{"formula": "silver chloride (Ag₂Cl)", "sg": "P3̄m1", "xc": "revPBE+D3(BJ)", "C13 [GPa]": 60.83, "C33 [GPa]": 165.1, "C44 [GPa]": 19.84, "polycrystalline Poisson's ratio ν (Hill average)": 0.370, "polycrystalline longitudinal elastic wave velocity v_l [km s⁻¹]": 3.535, "polycrystalline transverse sound velocity [km s⁻¹]": 1.604}
{"formula": "hexagonal close-packed Al", "xc": "DFT (PBE)", "C13 [GPa]": 54.35, "C33 [GPa]": 115.2, "C44 [GPa]": 13.10, "polycrystalline Poisson's ratio ν (Hill average)": 0.368, "polycrystalline longitudinal elastic wave velocity v_l [km s⁻¹]": 6.277, "polycrystalline transverse sound velocity [km s⁻¹]": 2.866, "measured": "Al (Fm-3m): Poisson's ratio 0.35 (polycrystal, 295 K), longitudinal speed of sound 6300 m/s, or 6.3 km/s (mean value), transverse speed of sound 3.04 km/s (298 K)"}